| Formula | Space group | Functional | Remark | Result | experiment |
|---|---|---|---|---|---|
| MoHf4Ca23O32 | Cmmm | r2SCAN | the magnetic order is undecided | site magnetic moment (max.) 1.23 μ_B; net magnetization 0.03 T; energy of the lowest non-ferromagnetic order relative to the ferromagnetic state 0.0 meV per magnetic atom | - |
| Zn8Co4Sc | I4/mmm | r2SCAN | - | site magnetic moment (max.) 1.54 μ_B; net magnetization 0.38 T; magnitude of the spin polarisation of the Fermi-level density of states 6 %; energy of the lowest non-ferromagnetic order relative to the ferromagnetic state 16 meV per magnetic atom | - |
| VAcO3 | Pm-3m | r2SCAN | - | site magnetic moment (max.) 1.37 μ_B; net magnetization 0.00 T; magnitude of the spin polarisation of the Fermi-level density of states 0.00 %; energy of the lowest non-ferromagnetic order relative to the ferromagnetic state -85 meV per magnetic atom | - |
| MnCu15Lu16O48 | P1 | r2SCAN+U | the magnetic order is undecided | site magnetic moment (max.) 2.59 μ_B; net magnetization 0.05 T; energy of the lowest non-ferromagnetic order relative to the ferromagnetic state 0.0 meV per magnetic atom | - |
| In3La9O2 | P-3m1 | r2SCAN | - | site magnetic moment (max.) 0.14 μ_B; net magnetization 0.00 T; magnitude of the spin polarisation of the Fermi-level density of states 0.00 %; energy of the lowest non-ferromagnetic order relative to the ferromagnetic state -24 meV per magnetic atom | - |
| Ga13Fe4 | C2/m | r2SCAN | - | site magnetic moment (max.) 1.97 μ_B; net magnetization 0.00 T; magnitude of the spin polarisation of the Fermi-level density of states 0.00 % | - |
| Co2Fe8Ge | C2/m | r2SCAN | - | site magnetic moment (max.) 2.86 μ_B; net magnetization 2.24 T; magnitude of the spin polarisation of the Fermi-level density of states 34 %; energy of the lowest non-ferromagnetic order relative to the ferromagnetic state 62 meV per magnetic atom | - |
| AgMg3Cr8F48 | P-1 | r2SCAN+U+rVV10 | the magnetic order is undecided | site magnetic moment (max.) 0.85 μ_B; net magnetization 0.11 T; energy of the lowest non-ferromagnetic order relative to the ferromagnetic state -1 meV per magnetic atom | - |
| Cr3CsO8 | Pnma | r2SCAN+U | - | site magnetic moment (max.) 2.31 μ_B; net magnetization 0.00 T; energy of the lowest non-ferromagnetic order relative to the ferromagnetic state -7 meV per magnetic atom | - |
| vanadium(III) oxychloride | Pmmn | r2SCAN | - | site magnetic moment (max.) 1.49 μ_B; net magnetization 0.00 T; energy of the lowest non-ferromagnetic order relative to the ferromagnetic state -17 meV per magnetic atom | ordered moment = 1.3 μB (for V, roughly, at 2 K, by neutron diffraction, on a powder) |
| MoGa16La7O36 | Cm | r2SCAN | the magnetic order is undecided | site magnetic moment (max.) 1.55 μ_B; net magnetization 0.05 T; energy of the lowest non-ferromagnetic order relative to the ferromagnetic state 0.0 meV per magnetic atom | - |
| Be31CoO32 | Fmm2 | r2SCAN | the magnetic order is undecided | site magnetic moment (max.) 2.33 μ_B; net magnetization 0.08 T; energy of the lowest non-ferromagnetic order relative to the ferromagnetic state 0.0 meV per magnetic atom | - |
| Pd5Co3 | Cmmm | r2SCAN | - | site magnetic moment (max.) 2.21 μ_B; net magnetization 0.81 T; magnitude of the spin polarisation of the Fermi-level density of states 61 %; energy of the lowest non-ferromagnetic order relative to the ferromagnetic state 46 meV per magnetic atom | - |
| Sn16FeCa47O16 | Cm | r2SCAN | the magnetic order is undecided | site magnetic moment (max.) 3.07 μ_B; net magnetization 0.00 T; magnitude of the spin polarisation of the Fermi-level density of states 0.00 %; energy of the lowest non-ferromagnetic order relative to the ferromagnetic state -2 meV per magnetic atom | - |
| Ir2Cd2O7 | Fd-3m | r2SCAN+rVV10 | the magnetic order is undecided | site magnetic moment (max.) 0.44 μ_B; net magnetization 0.08 T; magnitude of the spin polarisation of the Fermi-level density of states 29 %; energy of the lowest non-ferromagnetic order relative to the ferromagnetic state -3 meV per magnetic atom | - |
| Ir7Cr3 | Amm2 | r2SCAN | - | site magnetic moment (max.) 2.13 μ_B; net magnetization 0.00 T; magnitude of the spin polarisation of the Fermi-level density of states 0.00 % | - |
| W7VSe16 | P-6m2 | r2SCAN+rVV10 | the magnetic order is undecided | site magnetic moment (max.) 0.42 μ_B; net magnetization 0.01 T; magnitude of the spin polarisation of the Fermi-level density of states 19 %; energy of the lowest non-ferromagnetic order relative to the ferromagnetic state 0.0 meV per magnetic atom | - |
| Co6Fe | C2/m | r2SCAN | - | site magnetic moment (max.) 2.96 μ_B; net magnetization 2.15 T; magnitude of the spin polarisation of the Fermi-level density of states 69 %; energy of the lowest non-ferromagnetic order relative to the ferromagnetic state 174 meV per magnetic atom | - |
| Pt2MnCa2 | Immm | r2SCAN | - | site magnetic moment (max.) 4.08 μ_B; net magnetization 0.00 T; magnitude of the spin polarisation of the Fermi-level density of states 0.00 %; energy of the lowest non-ferromagnetic order relative to the ferromagnetic state -37 meV per magnetic atom | - |
| Fe3MnSc2 | R-3m | r2SCAN | - | site magnetic moment (max.) 3.02 μ_B; net magnetization 0.00 T; magnitude of the spin polarisation of the Fermi-level density of states 0.00 %; energy of the lowest non-ferromagnetic order relative to the ferromagnetic state -9 meV per magnetic atom | - |
| V4Mn3GdO12 | Im-3 | HSE06 | - | site magnetic moment (max.) 6.98 μ_B; net magnetization 1.54 T | - |
| copper oxysulfate | C2/m | r2SCAN | - | site magnetic moment (max.) 0.65 μ_B; net magnetization 0.00 T; energy of the lowest non-ferromagnetic order relative to the ferromagnetic state -12 meV per magnetic atom | ordered moment = 0.86 μB (monoclinic dolerophanite, for Cu, 1.5 K, neutron powder diffraction); CuS0.5O2.5 (alloy, C2/m): saturation moment per atom = 0.0575 μB (along b, 1.5 K, neutron diffraction) |
| Al15MnZn8O32 | C2/m | r2SCANh | the magnetic order is undecided | site magnetic moment (max.) 3.34 μ_B; net magnetization 0.09 T | - |
| AgBa6O2 | R-3 | r2SCAN+rVV10 | - | site magnetic moment (max.) 0.06 μ_B; net magnetization 0.05 T; magnitude of the spin polarisation of the Fermi-level density of states 53 % | - |